Calculated properties

rev-vdW-DF2 gives TlCuHg2O4 (I4/m) a magnetization M of 0.00 μB/atom. DFT-HSE06 gives Th(SO4)(TeO3) (No. 14) a theoretical band gap of 5.84 eV. DFT-r2SCAN predicts that Os2SiB2 (No. 194) has a magnetization M of 0.00 μB/atom. r²SCAN+U fit to orders, Monte Carlo gives ilmenite-type NiMnO3 (No. 148) (transition: Curie) a Curie temperature from energy mapping of 242 K. Experiment gives NiMnO3 (R-3) a Curie temperature of 437 K. DFT-r2SCAN predicts that CsSeO3 (P21/m) has a crystallographic density Dx of 3.63 g/cm³, a signed distance to the hull of all other phases (positive above) of 18 meV per atom and a cohesion energy of 3.63 eV per atom. DFT-PBE predicts that UCo3B2 (P6/mmm) has a volume of 10.7 Å³/atom. Experiment gives UCo3B2 (P6/mmm) a volume of 10.89 Å³/atom (diffraction). r²SCAN+rVV10 predicts that KHoBeF6 (No. 11) has an incompressibility of 60 GPa. DFT-PBE gives Sc2MgNi2 (P4/mbm) a volume of 17.4 Å³/atom.